Computed values

* TeSe (P4/mmm, tetragonal): DFT (LDA) (remark: doubtful: it includes the strain energy of another functional's geometry) alloy formation energy referenced to the Cmmm phases of tellurium and selenium 22.51 meV per atom
* SnSi2N4 (P21/m, monoclinic), substitutional boron impurity at the silicon site (B_Si) (site 2 of 2), 1 in 8: PBEsol+D3(BJ) (remark: doubtful: the moment doesn't fit the electron count, so bands are partly filled on this k-mesh) M_tot per cell 0.640 μB, maximum local spin moment 0.235 μB
* Pb4CdSTe4 (R3m, rhombohedral), (11-20) face, 4.4 Å film: DFT-HSE06 EA 3.4 eV
* GeSi9 (R3m), Al substituting for Si (site 9 of 9), 1 in 36: PET-OMat-S (machine-learned potential) substitutional energy 0.7 eV
* Cd3InGaSnO8 (Cm, monoclinic): DFT-PBEsol electron effective mass 0.13 m_0
* Ga2AlSb3 (Pm, monoclinic), neutral missing aluminum atom (v_Al) (site 2 of 2), 24-atom cell, from the pure elements: DFT-PBEsol (remark: doubtful) formation enthalpy 2.0 eV
* Cs2LiGaHF5 (Cm, monoclinic): DFT (LDA) (remark: doubtful) harmonic average of the effective mass of holes over crystal directions 6.809 m_0
* normal spinel Mg2TiO4 (Fd-3m, cubic): DFT-PBEsol cell length a 8.379 Å [lab value: a = 8.45 Å (H1_1 (spinel type), diffraction)]
* ordered Hf0.25Zr0.75O2 (Amm2, orthorhombic), neutral antisite hafnium on the zirconium sublattice (Hf_Zr) (site 1 of 2), 24-atom cell, from the pure elements: SevenNet-l3i5 (machine-learned potential) formation enthalpy -0.6 eV
* Sc2BiSbSe4Te2 (Cm, monoclinic): DFT (LDA) harmonic average of the effective mass of holes over crystal directions 0.212 m_0
* AuGe2, (311) thin film, about 8 Å thick, with In for the outermost Ge: DFT-PBEsol mean nearest-neighbor separation 2.601 Å, distance between the outermost atomic planes 6.777 Å, minimum distance d_min from a substitution site to any atom in the rest of the slab 2.846 Å
* scheelite-type PbWO4 (I41/a, tetragonal), (0 0 1) face, 11.6 Å film: DFT-PBE surface energy γ 0.2 J/m²
* Mo2Se3Te (P3m1), As substituting for Te, 1 in 4: WC (remark: doubtful) M_tot per cell 0.030 μB, maximum local spin moment 0.005 μB
* GaScO3 (C2/m, monoclinic), (1 0 0) face, 12.7 Å film: DFT-HSE06 ionization energy 7.6 eV
* LaY3P4 (I4/mmm, tetragonal), (1 0 0) face, 11.6 Å film: DFT-PBE ionization energy 3.9 eV
* ordered Ga0.75Al0.25As (Pmm2, orthorhombic), substitutional zinc impurity at the gallium site (Zn_Ga) (site 2 of 2), 1 in 12: PET-MAD-S 1.6 (machine-learned potential) substitutional energy 0.5 eV
* TaNbCN (Pm), W substituting for Nb (site 3 of 3), 1 in 6: DFT-PBE mean density of states in a window of roughly ±0.4 eV centred on EF 0.362 states/eV per atom
* spinel CdCr2Se4 (Fd-3m, cubic): MACE-MPA-0 (machine-learned potential) heat of formation -0.6 eV/atom
* Li2IrReO6 (R-3), neutral Li vacancy, 40-atom cell: DFT-PBE M_tot per cell 0.993 μB, maximum local spin moment 0.245 μB
* ordered Sc0.25Ga0.25Al0.5N (P3m1, trigonal), neutral missing nitrogen atom (v_N) (next to 3 Ga and 1 Sc), 32-atom cell: DFT-PBE (remark: doubtful) M_tot per cell 0.114 μB, maximum local spin moment 0.012 μB
* Mg3S2Te (P3m1), Al substituting for Mg (next to 1 S and 3 Te), 1 in 12: DFT-PBE (remark: doubtful) substitutional energy 1.9 eV
* ordered W0.5Mo0.5Si2 (Cmme, orthorhombic), neutral missing tungsten atom (v_W), 36-atom cell, from the pure elements: DFT-PBEsol formation enthalpy 3.4 eV
* ordered AlP0.5As0.5 (P-4m2, tetragonal), (1 0 0) face, 6.0 Å film: DFT-PBE ionization energy 5.5 eV
* ThAlPt2 (Cmcm): MACE-MPA-0 (machine-learned potential) maximum zone-centre phonon frequency ω_max of the modelled cell 266.6 cm^-1
* ordered Sn0.5Ge0.5 (Pm, monoclinic), substitutional phosphorus impurity at the germanium site (P_Ge) (next to 2 Ge and 2 Sn), 6.25% P: DFT-PBEsol mean density of states in a window of roughly ±0.4 eV centred on EF 0.133 states/eV per atom
* SnGe2C3 (Imm2, orthorhombic), (0 1 0) face, 20.0 Å film, hydrogen-capped: DFT-PBEsol EA 2.8 eV
* TaSbO4F2 (I-42m): SevenNet-0 (machine-learned potential) heat of formation -2.2 eV/atom
* Al5P3As2 (R3m), Sn substituting for As (site 1 of 2), 1 in 6: DFT-r2SCAN cell length a 3.939 Å, lattice constant c 48.74 Å, mean dopant-site bond length (CN = 4) 2.597 Å, volume change per atom 1.893 %
* ordered Si2.5Ge1.5C (I-4m2, tetragonal): PET-OMAD-S (machine-learned potential) G_Hill 62.90 GPa, polycrystalline Young's modulus (Hill) 158.9 GPa, elastic stiffness constant C11 197.0 GPa, elastic stiffness constant C12 55.12 GPa, elastic stiffness constant C13 77.99 GPa, elastic stiffness constant C33 192.5 GPa
* Pb2ZnO3 (P4mm, tetragonal), substitutional thallium impurity at the lead site (Tl_Pb) (site 1 of 4), 25% Tl: rev-vdW-DF2 cell length a 3.998 Å, lattice constant c 12.70 Å, mean dopant-site bond length (CN = 4) 2.466 Å, volume change per atom -5.736 %
* hcp Mg: DFT-PBEsol volume 23 Å3/atom [lab value: volume = 23.24 Å³/atom (diffraction)]
* ordered PdGe0.25Si0.75 (Pm, monoclinic): PET-OMat-S (machine-learned potential) heat of formation -0.5 eV/atom